AlScN2 (space group P3m1, trigonal); r²SCAN; density: 3.66 g/cm³
InCsTe2 (space group I-4m2, tetragonal); r2SCAN+rVV10; volume: 40 Å³ per atom [experiment: InCsTe2 (C2/c): volume = 42.56 Å³/atom (293 K, diffraction)]